DFT results

At the DFT (PBEsol) level, the (11-20) surface plane of yuanjiangite (AuSn) (8.7-Å-thick slab) shows an electron work function of 4.47 eV. According to DFT-LDA, the (010) surface plane of zuktamrurite (FeP2) (11.2-Å-thick slab) (remark: doubtful: it includes the strain energy of another functional's geometry) has a specific surface energy of 2.24 J/m2. At the PBE+D3(BJ) level, the (111) cubic Ag2O surface (10.9-Å-thick slab) (remark: doubtful: it includes the strain energy of another functional's geometry) shows a specific surface energy of 0.74 J/m2. According to MACE-MPA-0 (machine-learned potential), AlInB2O6 (R-3) has a polycrystalline shear wave velocity of 4.652 km/s and a Debye temperature from elastic constants of 729.6 K. At the r2SCAN+rVV10 level, rhombohedral WS2 (remark: doubtful: it includes the strain energy of another functional's geometry) shows a heat of formation of -0.97 eV per atom. In experiments on WS2 (P63/mmc), the formation enthalpy is -259.41 kJ/mol (298 K). According to DFT (PBE), the (110) FeNiZnSn surface (No. 99) (6.4-Å-thick slab) has a density of states within about 0.2 eV of the Fermi energy of 0.719 states/eV per atom, a spin polarization near EF of -18.48 % and a maximum spin magnetic moment on a single atom of 2.604 Bohr magnetons. At the optB88-vdW level, a slab cut parallel to the (0001) plane of Ru (approximately 11 Å thick, with Pt on the outermost Ru sites) shows a density of states within about 0.2 eV of the Fermi energy of 0.861 states/eV per atom. According to DFT (PBEsol), Fe_Al in In2AlGaAs3Sb (No. 6) (on 1 of 4 sublattice sites) (remark: doubtful: the moment doesn't fit the electron count, so bands are partly filled on this k-mesh) has a total magnetization of the cell of 4.003 Bohr magnetons and a maximum spin magnetic moment on a single atom of 2.977 Bohr magnetons. At the PW91 level, SnGe (P63mc) (remark: doubtful) shows a density of states within about 0.2 eV of the Fermi energy of 0.033 states/eV per atom. According to DFT-LDA, neutral v_Se in spinel ZnCr2Se4 (supercell size: 28 atoms, reference: pure elements) (remark: doubtful: it includes the strain energy of another functional's geometry) has a formation energy of 3.13 eV. At the PET-OMat-S (machine-learned potential) level, CoMoGe2 (No. 4) shows a VRH shear modulus G of 67.89 GPa, a Hill Young's modulus EH of 178.1 GPa, a Hill-averaged Poisson ratio of 0.312, a polycrystalline longitudinal sound velocity of 5.346 km/s, a polycrystalline shear wave velocity of 2.796 km/s and a Debye temperature from elastic constants of 383.2 K. At the DFT-LDA level, neutral v_Ge (site 1 of 5) in Ge5SnN8 (No. 6) (28 atoms per supercell) shows a total magnetization of the cell of 4 Bohr magnetons and a maximum spin magnetic moment on a single atom of 0.668 Bohr magnetons. According to DFT (PBEsol), the (11-20) Ga2PSb surface (No. 156) (6.1-Å-thick slab) has an EA of 4.73 eV. According to vdW-DF-cx, a neutral W-on-Te antisite (site 2 of 4) in WMoTe4 (P-3m1) (36-atom cell, from the pure elements) (remark: doubtful: it includes the strain energy of another functional's geometry) has a formation energy of 4.24 eV. According to DFT-LDA, the (010) TiNiS2 surface (No. 44) (16.9-Å-thick slab) has a density of states within about 0.2 eV of the Fermi energy of 0.509 states/eV per atom. At the PBE0@PBE level, the (100) rutile SnO2 surface (No. 136) (11.9-Å-thick slab) shows a calculated lowest direct band-gap energy E_dir of 3.856 eV. In experiments on bulk SnO2 (P42/mnm), the band gap is 3.6 eV (300 K, optical).